{"formula": "AgCuAl2", "sg": "#156", "xc": "SevenNet-0 (machine-learned potential)", "Hill shear modulus [GPa]": 30.21, "VRH Young's modulus [GPa]": 83.00, "C11 [GPa]": 134.6, "C12 [GPa]": 91.80, "C13 [GPa]": 89.43, "C33 [GPa]": 184.2}
{"formula": "Hg4TeS3", "sg": "P-43m", "xc": "DFT (LDA)", "Hill shear modulus [GPa]": 14.07, "VRH Young's modulus [GPa]": 39.14, "highest zone-center phonon frequency of the computed cell [cm^-1]": 259.8, "enthalpy of mixing ΔH_mix from the F-43m end members HgTe and HgS [meV per atom]": 23.85, "ν (Hill average)": 0.391, "longitudinal acoustic velocity (polycrystalline average) [km/s]": 3.146}
{"formula": "NbRu2", "sg": "I4/mmm", "xc": "PET-MAD-S 1.6 (machine-learned potential)", "Hill shear modulus [GPa]": 47.36, "VRH Young's modulus [GPa]": 133.1, "C11 [GPa]": 387.2, "C12 [GPa]": 108.6, "C13 [GPa]": 193.5, "C33 [GPa]": 339.9}
{"formula": "Al4As3P", "sg": "#215", "xc": "GFN1-xTB (tight binding)", "Hill shear modulus [GPa]": 30.47, "VRH Young's modulus [GPa]": 79.60, "highest zone-center phonon frequency of the computed cell [cm^-1]": 386.3, "enthalpy of mixing ΔH_mix from the F-43m end members AlP and AlAs [meV per atom]": -20.07, "ν (Hill average)": 0.306, "Vickers hardness HV from an empirical formula [GPa]": 4.600}
{"formula": "Cu", "xc": "EAM (force field)", "Hill shear modulus [GPa]": 46.32, "VRH Young's modulus [GPa]": 125.1, "C11 [GPa]": 167.7, "C12 [GPa]": 124.7, "C44 [GPa]": 77.00, "ν (Hill average)": 0.350, "expt.": "shear modulus 46.4 GPa (fcc), Young's modulus 120 GPa (293 K, soft), C11 168 GPa (fcc, single crystal, 298 K), C12 122.1 GPa (fcc), C44 75.4 GPa (fcc), Poisson's ratio 0.343 (A1 (fcc))"}
{"formula": "HfNbC2", "sg": "#123", "case": "superlattice, 1/1 stacking", "xc": "DFT-PBEsol", "Hill shear modulus [GPa]": 212.3, "VRH Young's modulus [GPa]": 510.1, "directionally averaged bare plasma frequency [eV]": 6.080, "in-plane Drude plasma frequency [eV]": 5.875, "intraband plasma frequency ωp (E ∥ c) [eV]": 6.470, "product of resistivity and electron mean free path, averaged over directions [10⁻¹⁶ Ω m²]": 10.03}
{"formula": "Heusler TiNi2Ga", "sg": "#225", "xc": "PET-OMAD-S (machine-learned potential)", "Hill shear modulus [GPa]": 50.27, "VRH Young's modulus [GPa]": 137.2, "C11 [GPa]": 194.4, "C12 [GPa]": 156.9, "C44 [GPa]": 94.88, "ν (Hill average)": 0.365}
{"formula": "rutile GeO2", "xc": "PET-OMAD-S (machine-learned potential)", "Hill shear modulus [GPa]": 128.0, "VRH Young's modulus [GPa]": 323.4, "C11 [GPa]": 281.3, "C12 [GPa]": 181.1, "C13 [GPa]": 164.6, "C33 [GPa]": 528.9, "expt.": "shear modulus 150.8 GPa (rutile structure, 298 K, isotropic average), Young's modulus 378 GPa (tetragonal, isotropic average), C11 337.2 GPa (single crystal, ultrasonics), C12 188.2 GPa (rutile structure, 298 K), C13 187.4 GPa (rutile structure, 298 K), C33 599.4 GPa (single crystal, ultrasonics)"}
{"formula": "WGeC2", "sg": "P3m1", "xc": "PET-OMAD-S (machine-learned potential)", "Hill shear modulus [GPa]": 68.16, "VRH Young's modulus [GPa]": 183.7, "C11 [GPa]": 304.9, "C12 [GPa]": 141.8, "C13 [GPa]": 133.4, "C33 [GPa]": 387.5}
{"formula": "CdSe", "sg": "#36", "xc": "PET-OMAD-S (machine-learned potential)", "Hill shear modulus [GPa]": 14.19, "VRH Young's modulus [GPa]": 38.98, "ν (Hill average)": 0.373, "longitudinal acoustic velocity (polycrystalline average) [km/s]": 3.527, "polycrystalline transverse sound velocity [km/s]": 1.586, "elastic Debye temperature θD [K]": 175.0, "expt.": "CdSe (P63mc): shear modulus 15.3 GPa, Young's modulus 42 GPa, Poisson's ratio 0.37, longitudinal speed of sound 3.86 km/s (300 K), transverse speed of sound 1.622 km/s (polycrystal, 295 K, ultrasonic pulse-echo), Debye temperature 181 K"}
{"formula": "Li4H3Cl", "sg": "#221", "xc": "PET-OMAD-S (machine-learned potential)", "Hill shear modulus [GPa]": 28.81, "VRH Young's modulus [GPa]": 66.98, "highest zone-center phonon frequency of the computed cell [cm^-1]": 724.2, "ν (Hill average)": 0.162, "longitudinal acoustic velocity (polycrystalline average) [km/s]": 7.670, "polycrystalline transverse sound velocity [km/s]": 4.870}
{"formula": "rock-salt PbSe", "sg": "Fm-3m", "xc": "PET-OMAD-S (machine-learned potential)", "Hill shear modulus [GPa]": 21.63, "VRH Young's modulus [GPa]": 56.37, "C11 [GPa]": 123.6, "C12 [GPa]": 9.79, "C44 [GPa]": 9.78, "highest zone-center phonon frequency of the computed cell [cm^-1]": 74.31, "expt.": "shear modulus 25.4 GPa, Young's modulus 65.2 GPa (300 K, ultrasonic pulse-echo), C11 117.8 GPa (cubic, single crystal, 298 K), C12 19 GPa (cubic), C44 15.91 GPa (298 K)"}
{"formula": "diamond cubic Si", "sg": "Fd-3m", "case": "at 4 GPa", "xc": "PET-OMAD-S (machine-learned potential)", "Hill shear modulus [GPa]": 51.19, "VRH Young's modulus [GPa]": 132.0, "C11 [GPa]": 153.5, "C12 [GPa]": 79.96, "C44 [GPa]": 63.90, "ν (Hill average)": 0.289, "expt.": "Si (Fd-3m) at ambient pressure: shear modulus 64.1 GPa, C11 165.78 GPa (single crystal, 298 K), Poisson's ratio 0.279; Si (cubic, Fd-3m) at ambient pressure: C12 63.94 GPa (single crystal, 298 K); Si (diamond, Fd-3m) at ambient pressure: Young's modulus 169 GPa (298 K, in the (111) plane), C44 79.6 GPa (single crystal, pure)"}
{"formula": "rock-salt RbH", "sg": "#225", "xc": "DFT-PBEsol", "Hill shear modulus [GPa]": 9.15, "VRH Young's modulus [GPa]": 22.07, "C11 [GPa]": 28.40, "C12 [GPa]": 4.59, "C44 [GPa]": 7.66, "highest zone-center phonon frequency of the computed cell [cm^-1]": 579.4}
{"formula": "CaCN2", "sg": "#166", "case": "biaxial ε∥ = +0.75%, (0001) plane", "xc": "DFT-PBEsol", "Hill shear modulus [GPa]": 19.64, "VRH Young's modulus [GPa]": 54.00, "C11 [GPa]": 100.0, "C12 [GPa]": 35.72, "C13 [GPa]": 54.17}
{"formula": "Ca4SeS3", "sg": "#221", "xc": "PET-OMAD-S (machine-learned potential)", "Hill shear modulus [GPa]": 38.53, "VRH Young's modulus [GPa]": 94.49, "highest zone-center phonon frequency of the computed cell [cm^-1]": 234.9, "enthalpy of mixing ΔH_mix from the Fm-3m end members CaS and CaSe [meV per atom]": 11.89, "ν (Hill average)": 0.226, "longitudinal acoustic velocity (polycrystalline average) [km/s]": 6.005}
{"formula": "SnPb2S2Se", "sg": "#139", "xc": "PET-OMAD-S (machine-learned potential)", "Hill shear modulus [GPa]": 23.74, "VRH Young's modulus [GPa]": 61.92, "C11 [GPa]": 84.58, "C12 [GPa]": 60.96, "C13 [GPa]": 11.50, "C33 [GPa]": 136.4}
{"formula": "Pb2MoWO8", "sg": "#82", "xc": "PET-OMAD-S (machine-learned potential)", "Hill shear modulus [GPa]": 24.08, "VRH Young's modulus [GPa]": 64.81, "highest zone-center phonon frequency of the computed cell [cm^-1]": 885.7, "enthalpy of mixing ΔH_mix from the I41/a end members PbWO4 and PbMoO4 [meV per atom]": -0.006, "ν (Hill average)": 0.346, "longitudinal acoustic velocity (polycrystalline average) [km/s]": 3.644}
{"formula": "GaAs", "case": "at 6 gigapascals", "xc": "DFT-PBEsol", "Hill shear modulus [GPa]": 45.23, "VRH Young's modulus [GPa]": 117.4, "C11 [GPa]": 137.1, "C12 [GPa]": 77.06, "C44 [GPa]": 59.51, "expt.": "GaAs (F-43m) at ambient pressure: shear modulus 46.6 GPa, Young's modulus 117 GPa, C11 118.8 GPa (single crystal, 298 K, adiabatic), C12 54.8 GPa; GaAs (cubic, F-43m) at ambient pressure: C44 59.6 GPa (298 K)"}
{"formula": "zircon-type LuAsO4", "xc": "PET-OMAD-S (machine-learned potential)", "Hill shear modulus [GPa]": 55.24, "VRH Young's modulus [GPa]": 143.4, "C11 [GPa]": 187.6, "C12 [GPa]": 54.35, "C13 [GPa]": 76.43, "C33 [GPa]": 312.2}
{"formula": "CsCaH3", "sg": "Pm-3m", "xc": "PET-OMAD-S (machine-learned potential)", "Hill shear modulus [GPa]": 22.11, "VRH Young's modulus [GPa]": 50.60, "C11 [GPa]": 54.03, "C12 [GPa]": 8.57, "C44 [GPa]": 21.70, "ν (Hill average)": 0.144}
{"formula": "WVN", "sg": "#129", "xc": "PET-OMAD-S (machine-learned potential)", "Hill shear modulus [GPa]": 134.9, "VRH Young's modulus [GPa]": 352.4, "C11 [GPa]": 474.4, "C12 [GPa]": 345.0, "C13 [GPa]": 147.9, "C33 [GPa]": 514.1}
{"formula": "rock-salt AgBr", "sg": "Fm-3m", "case": "at 2 GPa", "xc": "DFT-PBEsol", "Hill shear modulus [GPa]": 11.29, "VRH Young's modulus [GPa]": 31.96, "C11 [GPa]": 97.78, "C12 [GPa]": 45.31, "C44 [GPa]": 5.90, "expt.": "AgBr (Fm-3m) at ambient pressure: shear modulus 8.8 GPa, Young's modulus 25.3 GPa; AgBr (NaCl structure, Fm-3m) at ambient pressure: C11 56 GPa; AgBr (rock-salt, Fm-3m) at ambient pressure: C12 33 GPa (single crystal, 300 K), C44 7.2 GPa (single crystal, 300 K)"}
{"formula": "β-KBiS2", "xc": "DFT-PBEsol", "Hill shear modulus [GPa]": 24.57, "VRH Young's modulus [GPa]": 61.71, "C11 [GPa]": 81.04, "C12 [GPa]": 22.90, "C13 [GPa]": 26.77}
{"formula": "rock-salt MgS", "sg": "#225", "xc": "DFT-PBEsol", "Hill shear modulus [GPa]": 55.21, "VRH Young's modulus [GPa]": 134.3, "C11 [GPa]": 154.4, "C12 [GPa]": 41.40, "C44 [GPa]": 54.35, "highest zone-center phonon frequency of the computed cell [cm^-1]": 306.7}
{"formula": "HfSiC2", "sg": "#115", "xc": "PET-OMAD-S (machine-learned potential)", "Hill shear modulus [GPa]": 55.88, "VRH Young's modulus [GPa]": 151.5, "C11 [GPa]": 335.6, "C12 [GPa]": 61.53, "C13 [GPa]": 121.0, "C33 [GPa]": 299.1}
{"formula": "rock-salt YS", "sg": "Fm-3m", "case": "at 1.5 GPa", "xc": "PET-OMAD-S (machine-learned potential)", "Hill shear modulus [GPa]": 42.42, "VRH Young's modulus [GPa]": 112.0, "C11 [GPa]": 263.3, "C12 [GPa]": 23.87, "C44 [GPa]": 17.44, "ν (Hill average)": 0.320, "expt.": "YS (Fm-3m) at ambient pressure: shear modulus 48.88 GPa (single crystal, isotropic average of ultrasonic single-crystal elastic constants), Young's modulus 125.5 GPa (single crystal, isotropic average of ultrasonic single-crystal elastic constants), C11 250 GPa, C12 20 GPa, C44 30 GPa; YS (NaCl type, Fm-3m) at ambient pressure: Poisson's ratio 0.284 (polycrystal)"}
{"formula": "NiCu2", "sg": "#71", "xc": "PET-OMAD-S (machine-learned potential)", "Hill shear modulus [GPa]": 60.99, "VRH Young's modulus [GPa]": 163.7, "ν (Hill average)": 0.342, "longitudinal acoustic velocity (polycrystalline average) [km/s]": 5.190, "polycrystalline transverse sound velocity [km/s]": 2.545, "elastic Debye temperature θD [K]": 383.6}
{"formula": "zinc-blende BeS", "sg": "F-43m", "xc": "DFT-PBEsol", "Hill shear modulus [GPa]": 66.16, "VRH Young's modulus [GPa]": 161.8, "C11 [GPa]": 160.3, "C12 [GPa]": 65.71, "C44 [GPa]": 82.84}
{"formula": "Zr2CB", "sg": "P-3m1", "xc": "PET-OMat-S (machine-learned potential)", "Hill shear modulus [GPa]": 113.4, "VRH Young's modulus [GPa]": 282.7, "C11 [GPa]": 308.7, "C12 [GPa]": 113.8, "C13 [GPa]": 131.3, "C33 [GPa]": 303.3}
{"formula": "Al2PAs", "sg": "P-4m2", "case": "+1.5% biaxial strain in the (001) plane", "xc": "DFT-PBEsol", "Hill shear modulus [GPa]": 42.43, "VRH Young's modulus [GPa]": 107.0, "C11 [GPa]": 138.1, "C12 [GPa]": 31.28, "C13 [GPa]": 56.89}
{"formula": "Au", "case": "at 1.5 gigapascals", "xc": "PET-OMAD-S (machine-learned potential)", "Hill shear modulus [GPa]": 19.21, "VRH Young's modulus [GPa]": 55.53, "C11 [GPa]": 185.2, "C12 [GPa]": 159.7, "C44 [GPa]": 25.24, "ν (Hill average)": 0.445, "expt.": "Au (Fm-3m) at ambient pressure: C11 186 GPa (single crystal, 298 K, adiabatic), C12 162.98 GPa (single crystal, 296.5 K), Poisson's ratio 0.42 (hard drawn); Au (fcc, Fm-3m) at ambient pressure: shear modulus 27.6 GPa (293 K), Young's modulus 79 GPa, C44 42 GPa"}